Computed values

Task: estimate the HSE06 result for AlScO₃ [Cm] (-0.8% axial strain in the [100] direction).
Answer: calculated direct band gap 4.948 eV

Task: estimate the rigid-ion Morse (force field) result for hexagonal delafossite CuScO₂ (pressure: 3 GPa).
Answer: V/N 12.5 A^3/atom
In experiments on CuScO2 (P63/mmc) at ambient pressure, the volume is 12.78 Å³/atom (11 K, diffraction).

Q: What does r²SCAN give for Ni₂CoRuSi₈ [P2/m] (-3% (001) biaxial strain)?
A: The D(E) averaged from about 0.4 eV below to about 0.4 eV above EF is 0.236 states/eV per atom, the energy relative to the unstrained structure is 24.91 meV atom⁻¹ and the average in-plane stress (tensile positive) is -9.795 GPa.

Task: estimate the PET-OMat-S (machine-learned potential) result for Au₃In₃N₂Bi₂ [P4mm] (remark: without LO-TO splitting).
Answer: top zone-centre optical mode 467 1/cm

Q: What does PBE+D3 give for GaIn₂Sb₃ [P3m1]?
A: The bulk modulus B0 is 43 GPa.

Task: estimate the GGA-PBE result for quartz (SiO₂) [P3₂21].
Answer: bulk modulus B0 31 GPa
Measurements on it find a bulk modulus of 38 GPa (α-quartz).

Task: estimate the rigid-ion Morse (force field) result for periclase (MgO).
Answer: V/N 9.5 A^3/atom
When MgO (Fm-3m) is measured, the volume is 9.33 Å³/atom (298 K, diffraction).

Task: estimate the r2SCAN+rVV10 result for half-Heusler FeTaSb.
Answer: bulk modulus B0 194 GPa

Q: What does GGA-PBE give for BaSrTi2O6 [Fm-3m] (+3% biaxial strain in the (111) plane, other dimensions held)?
A: The ⟨dNN⟩ is 2.198 Å, the shortest Ba–neighbor distance in the first coordination shell is 2.849 Å and the maximum first-shell Ba–neighbour separation r_max is 2.905 Å.

Q: What does PET-OMAD-S (machine-learned potential) give for ZnSn₂S₃ [P3̄m1]?
A: The formation energy from the elements is -0.47 eV per atom.

Task: estimate the LDA result for Hf₂PbBaO₆ [P4/mmm] (-1% (001) biaxial strain).
Answer: calculated VBM–CBM gap 3.51 eV

Q: What does GGA-PBEsol give for FePtNi6 [P4/mmm]?
A: The V/N is 11.1 A^3/atom.